Simulation summary

Calculations on BaSe3 [No. 63] with mTASK yield a calculated band gap of 1.59 eV. In experiments on BaSe3 (P-421m), the band gap is 1.6 eV (powder, optical absorption edge).